DFT-PBE run on NaScNb₂O₆ (P4/mmm) finished: density = 4.604 g/cm³, mean distance to the nearest neighbour = 2.142 Å, lattice constant a = 3.989 Å, lattice constant c = 7.926 Å, mean distance from the Na site to its 12 nearest neighbours = 2.894 Å
DFT-PBEsol run on Zn₄SSe₃ (Cm) finished: density = 5.096 g/cm³, mean distance to the nearest neighbour = 2.383 Å, lattice constant a = 14.60 Å, lattice constant b = 3.932 Å, lattice constant c = 6.806 Å, β of the conventional cell = 117.8 °
DFT-PBE run on aluminum phosphate (AlPO₄) (P2₁) finished: density = 2.080 g/cm³, mean distance to the nearest neighbour = 1.568 Å, lattice constant a = 5.101 Å, lattice constant b = 8.482 Å, lattice constant c = 5.171 Å, β of the conventional cell = 119.5 ° [lab value: AlPO4 (berlinite, P3121): density 2.62 g/cm³ (298 K)]
DFT-PBE run on tin (Sn) (P6₃/mmc) finished: density = 5.408 g/cm³, mean distance to the nearest neighbour = 2.867 Å, lattice constant a = 4.688 Å, lattice constant c = 15.32 Å, mean distance from the Sn site to its 4 nearest neighbours = 2.871 Å [lab value: Sn (white tin (β, body-centred tetragonal), I41/amd): density 7.3 g/cm³]
DFT (LDA) run on PdSn₄ (Ccce) finished: density = 8.393 g/cm³, mean distance to the nearest neighbour = 2.764 Å, lattice constant a = 6.381 Å, lattice constant b = 11.43 Å, lattice constant c = 6.306 Å, mean distance from the Pd site to its 8 nearest neighbours = 2.766 Å [lab value: a = 6.441 Å (298 K, Bond X-ray diffractometry, on the paper's own axes)]
DFT-PBEsol run on hafnium titanate (HfTiO₄) (P4/mmm) finished: density = 8.144 g/cm³, mean distance to the nearest neighbour = 2.112 Å, lattice constant a = 3.472 Å, lattice constant c = 4.910 Å, mean distance from the Ti site to its 8 nearest neighbours = 2.105 Å [lab value: HfTiO4 (Pbcn): density 7.21 g/cm³]
r²SCAN+D3(BJ) run on TaW₂ReS₈ (P2/m) finished: density = 7.540 g/cm³, mean distance to the nearest neighbour = 2.417 Å, lattice constant a = 5.602 Å, lattice constant b = 3.237 Å, lattice constant c = 12.18 Å, β of the conventional cell = 98.65 °
DFT-PBE run on BaSrF₄ (Fd-3m) finished: density = 4.468 g/cm³, mean distance to the nearest neighbour = 2.585 Å, lattice constant a = 12.14 Å